DFT results

CHGNet 0.3.0 (machine-learned potential) gives AlFeLa2O6 (space group No. 123) (at 12 GPa) a V/N of 11.0 Å³ per atom.

r2SCAN meta-GGA gives Ti3PtSi4 (space group Pm) a V/N of 14.8 Å³ per atom.

r2SCAN meta-GGA gives wurtzite SiGe (space group No. 186) (+1.2% biaxial strain in the (0001) plane) a V/N of 21.7 Å³ per atom.

Experiment gives unstrained SrTiO3 (Pm-3m) a volume of 11.91 Å³/atom (diffraction). DFT (PBE) gives cubic strontium titanate (+4.5% biaxial strain in the (001) plane) a V/N of 13.1 Å³ per atom.

SevenNet-0+D3(BJ) (machine-learned potential) gives InScN2 (space group No. 141) (at 5 GPa) a V/N of 11.7 Å³ per atom.

MACE-MPA-0 (machine-learned potential) predicts that CoIrRuTa (space group No. 47) (at 7.5 GPa) has a V/N of 13.8 Å³ per atom.

When YNbO4 (C2/c) at ambient pressure is measured, the volume is 12.36 Å³/atom (diffraction). MACE-MPA-0 (machine-learned potential) gives YNbO4 (yttrium niobate) (space group No. 65) (at 12 GPa) a V/N of 12.9 Å³ per atom.

DFT (PBEsol) gives WTaTi (space group No. 74) (-3.6% uniaxial strain along [001]) a V/N of 16.5 Å³ per atom.

DFT (PBE) predicts that Hf5CN4 (space group C2/m) (-1.5% uniaxial strain along [010]) has a V/N of 11.8 Å³ per atom.

WC gives Ga3PAs2 (space group Pmm2) a V/N of 22.2 Å³ per atom.

Measurements on unstrained NiSi (Pnma) find a volume of 12.15 Å³/atom (diffraction). DFT (PBEsol) gives MnP-type nickel monosilicide (+2% biaxial strain in the (001) plane) a V/N of 12.0 Å³ per atom.

MACE-MPA-0 (machine-learned potential) gives Ni3PtGe4 (space group No. 6) a V/N of 14.6 Å³ per atom.

DFT (PBE) gives CrTa4Ge2Si (space group No. 140) a V/N of 15.7 Å³ per atom.

DFT (PBEsol) gives Al3GaSe4 (space group No. 121) a V/N of 21.9 Å³ per atom.

In the lab, TiO2 (P42/mnm) shows a volume of 10.39 Å³/atom (diffraction). MACE-MPA-0+D3(BJ) (machine-learned potential) gives TiO2 (titanium dioxide) (space group No. 152) a V/N of 18.7 Å³ per atom.

DFT (PBE) gives ScGeSbSe4 (space group Cmme) a V/N of 25.3 Å³ per atom.

CHGNet 0.3.0 (machine-learned potential) predicts that MoNbTi2S8 (space group No. 12) (+1% biaxial strain in the (100) plane) has a V/N of 19.4 Å³ per atom.

When Sb2S3 (Pnma) is measured, the volume is 24.16 Å³/atom (diffraction). PBEsol+D3(BJ) predicts that Sb2S3 (antimony trisulfide) (space group No. 166) has a V/N of 22.2 Å³ per atom.

In experiments on PtTi (Pm-3m), the volume is 16.26 Å³/atom (diffraction). PET-OMat-S (machine-learned potential) predicts that beta-PtTi has a V/N of 16.0 Å³ per atom.

DFT (PBEsol) predicts that Zn5STe4 (space group R3m) has a V/N of 26.2 Å³ per atom.

Experiment gives unstrained ZrSiS (P4/nmm) a volume of 16.86 Å³/atom (diffraction). DFT-LDA predicts that ZrSiS (zirconium silicon sulfide) (space group No. 129) (+1% biaxial strain in the (001) plane) has a V/N of 16.4 Å³ per atom.

PBE+D3(BJ) gives WTaS2Se2 (space group No. 156) a V/N of 19.3 Å³ per atom.

In experiments on Si (Fd-3m), the volume is 20.02 Å³/atom (298 K, diffraction). DFT (PBEsol) gives R8 Si (space group R-3) a V/N of 17.8 Å³ per atom.

PET-OMAD-S+D3(BJ) (machine-learned potential) gives ReBa3H7 (space group No. 194) a V/N of 16.9 Å³ per atom.